DFT results

| Formula | Symmetry | System | Theory | Result | observed |
|---|---|---|---|---|---|
| titanium monoboride | Pnma | - | PET-OMat-S (machine-learned potential) | cell volume per atom 10.7 A^3/atom | volume = 10.67 Å³/atom (diffraction) |
| ilmenite zinc metastannate | - | - | HSE06@PBE | calculated largest eigenvalue gap in the neighborhood of the Fermi level 3.276 eV; calculated ε(lowest unoccupied) − ε(highest occupied) 3.276 eV | optical gap = 3.7 eV (at an unstated temperature, by optical absorption) |
| CeZrO$_2$S$_2$ | R3m | - | PBE0 | calculated largest eigenvalue gap in the neighborhood of the Fermi level 2.913 eV; calculated ε(lowest unoccupied) − ε(highest occupied) 2.913 eV | - |
| WZ aluminum arsenide(11$\bar{2}$0) | - | t$_{film}$ = 10.0 Å | PET-OMat-S (machine-learned potential) | surface energy γ 0.64 J/m^2 | - |